DFT results

Formula & Symmetry & Theory & Remark & Result & lab value \\
\hline
B2 MgY & Pm-3m & DFT (PBEsol) & - & unit cell dimension a 3.758 Å; theoretical density 3.542 g/cc; mean nearest-neighbour (NN) spacing 3.255 Å & a = 3.789 Å (diffraction) \\
Cs2SrFeO6 & Fm-3m & DFT (r2SCAN) & not the ground state & largest atomic spin magnetic moment 2.581 μB & - \\
orthorhombic barium metatantalate & Pbam, no. 55 & DFT (r2SCAN) & - & ΔE$_{f}$ -3.28 eV per atom & - \\
Mg2Y3Lu & P4/mmm & DFT (r2SCAN) & - & lowest zone-center optical phonon frequency (negative if imaginary) 67.19 cm-1 & - \\